| Formula | Space group | System | Functional | Remark | Volume [Å³/atom] | measured |
|---|---|---|---|---|---|---|
| LaAsO4 | I41/a | - | HSE06 | - | 13.3 | - |
| ferrous pyrophosphate | #12 | - | PET-OMat-S (machine-learned potential) | doubtful: it relaxed to a cell whose proportions differ from the given one's by over 8% | 11.5 | Fe2P2O7 (P21/c): volume = 10.37 Å³/atom (296 K, diffraction) |
| RhPt2Sn | #123 | uniaxially strained by +2.4% along [110] | r²SCAN | - | 16.0 | - |
| Pd2CuIn | P4/mmm | - | LDA | - | 14.5 | - |
| LuCu4Ga | #65 | - | PBEsol | - | 14.4 | - |
| AgHg2GaSeS3 | #8 | - | HSE06 | - | 24.6 | - |
| Ag2Cu2InSn | I4mm | - | PBEsol | - | 17.6 | - |
| Ta2VFeCo2 | C2/m | - | r²SCAN | - | 12.9 | - |
| Th4N4BrF3 | #107 | - | PET-MAD-S 1.6 (machine-learned potential) | - | 17.7 | - |
| CsCdGaCl6 | #149 | - | PBEsol+D3(BJ) | - | 30.0 | - |
| TaO2H | #160 | - | rVV10 | - | 10.0 | - |
| Hf2TiTaN | #123 | - | PBEsol | - | 16.1 | - |
| Ca2PdCuAl4 | #38 | - | N12 | - | 18.5 | - |
| Sc2PbSnO6 | #146 | - | HSE06 | - | 13.0 | - |
| barium oxide | #216 | - | r²SCAN | - | 26.0 | - |
| famatinite In0.25Ga0.75As | - | under 6 GPa pressure | PBEsol | - | 22.2 | - |
| AgCuBi | #107 | - | optB86b-vdW | - | 19.9 | - |
| Al4NAs2Sb | #82 | - | PET-MAD-S 1.6 (machine-learned potential) | - | 20.2 | - |
| CaAg2O4 | #88 | - | r²SCAN | - | 12.7 | - |
| Pb4SeS2Te | Cmmm | - | revM06 | - | 30.0 | - |
| ordered ZnS0.25Se0.75 | #121 | uniaxially strained by +1% along [001] | r²SCAN | - | 22.0 | - |
| Ca3InO | #221 | under 6 GPa pressure | PBEsol | - | 20.4 | - |
| Rb2HOBr | #11 | - | PBEsol | - | 25.6 | - |
| Na3BiSe4 | Cmmm | - | HSE06 | - | 25.6 | - |